First-principles data

[DFT (LDA)] FeCl3, sheet: largest spin moment on one atom = 3.711 μB
[DFT (LDA)] ordered CdS0.5Se0.5 [Cm, monoclinic], Cm ordering, 56% unlike pairs: volume = 25.9 Å³ per atom
[DFT-PBE] GaAl4As5 [R3m], +1.2% biaxial strain in the (0001) plane: calculated band gap = 0.91 eV
[DFT-PBEsol] Fe5Co4Ni [R-3m, rhombohedral], biaxial ε∥ = +1.5%, (0001) plane: net moment = 2.12 μB per atom [observed: unstrained Fe5Co4Ni (alloy, Im-3m): saturation moment per atom = 2.126 μB (300 K, VSM saturation at room temperature)]
[r2SCAN+rVV10] CoAgAl2 [P4/mmm, tetragonal]: net moment = 0.16 μB per atom
[DFT-PBE] Pb2SSe [R-3m]: calculated smallest direct gap = 0.465 eV [observed: PbS0.5Se0.5 (alloy, Fm-3m): band gap = 0.33 eV (300 K)]
[DFT (LDA)] Li2Au [I4/mcm, tetragonal]: volume = 16.7 Å³ per atom
[MACE-MPA-0 (machine-learned potential)] RuGa2 [Fddd]: energy of formation = -0.38 eV per atom [observed: formation enthalpy = -123 kJ/mol, or -0.425 eV per atom (give or take 0.017, by direct synthesis calorimetry)]
[CHGNet 0.3.0 (machine-learned potential)] yavapaiite-type BaGeP2O8 [C2/m, monoclinic], uniaxially strained by -2% along [100]: energy relative to the unstrained cell = 1.226 meV/atom, uniaxial stress, positive in tension = -1.521 GPa
[GLLB-SC] Cd2ZnCl6 [C2/m, monoclinic]: mean electron mass = 0.44 electron masses
[DFT (LDA)] K6IrCrF12 [R-3m, rhombohedral]: mean electron mass = 2.62 electron masses
[GLLB-SC] Sr2OCl2 [Cmmm, orthorhombic], pressurized to 6 GPa: calculated band gap = 6.71 eV
[DFT-PBE] TaTi3N4 [P-3m1, trigonal]: density = 7.768 g/cm³, mean distance to the nearest neighbour = 2.163 Å, lattice constant a = 2.933 Å, lattice constant c = 10.92 Å, mean distance from the Ti site to its 6 nearest neighbours = 2.161 Å
[DFT-PBEsol] Mn2Co2N [Cmmm] (remark: doubtful: it includes the strain energy of another functional's geometry): energy of formation = -0.11 eV per atom
[PET-OMAD-S (machine-learned potential)] Ca6Sb3Br2Cl [P31m, trigonal]: elastic constant C44 = 3.67 GPa, Poisson's ratio (Hill average) = 0.370, longitudinal speed of sound in a polycrystal = 3.563 km/s, transverse speed of sound in a polycrystal = 1.617 km/s, elastic Debye temperature = 167.4 K
[r2SCAN+rVV10] rutile-type iron(II) fluoride: largest spin moment on one atom = 3.408 μB [observed: ordered moment = 4.05 μB (for Fe, at a low temperature)]
[DFT-PBEsol] Y2PTe2O [P-3m1]: density of states within about 0.2 eV of the Fermi level = 0.577 states/eV per atom
[PET-OMAD-S (machine-learned potential)] PtAu3Sn4 [P2/m, monoclinic]: shear modulus (Hill average) = 28.42 GPa, Young's modulus (Hill average) = 77.60 GPa, Poisson's ratio (Hill average) = 0.365, longitudinal speed of sound in a polycrystal = 3.334 km/s, transverse speed of sound in a polycrystal = 1.536 km/s, elastic Debye temperature = 184.7 K
[WC] RuGa [Pm-3m, cubic], at the lattice parameters of RuSi: density of states within about 0.2 eV of the Fermi level = 0.790 states/eV per atom, mean Fermi velocity = 5.241 10⁵ m/s
[DFT (LDA)] wurtzite AlN [P63mc], on the lattice of GaN (remark: without LO-TO splitting): top optical phonon = 669 cm⁻¹ [observed: AlN (F-43m): highest zone-centre phonon = 646 cm⁻¹ (film, infrared spectroscopic ellipsometry)]
[DFT (r2SCAN)] ScAlO3 (scandium aluminate) [R3c, rhombohedral], uniaxially strained by +1% along [1-100]: hole mass (harmonic mean over directions) = 1.093 m_e, energy relative to the unstrained cell = 0.939 meV/atom, uniaxial stress, positive in tension = 3.027 GPa
[PET-OMAD-S+D3(BJ) (machine-learned potential)] KLi4NbO5 [P-1, triclinic], biaxial ε∥ = +3%, (001) plane: volume = 10.7 Å³ per atom
[PBE+D3(BJ)] ordered Hf0.5Zr0.5S2 [P2/m, monoclinic] (remark: without LO-TO splitting): top optical phonon = 329 cm⁻¹
[MACE-MPA-0 (machine-learned potential)] Hf2Nb [P-3m1, trigonal], pressurized to 4 GPa: volume = 20.5 Å³ per atom